Benchmark for PrCoGa (Pnma)

### Volume
| source | value | notes |
|---|---|---|
| DFT (PBE) | 19.29 Å³/atom | calculated |
| DFT (r2SCAN) | 19.83 Å³/atom | calculated |
| lab | 19.17 Å³/atom | diffraction |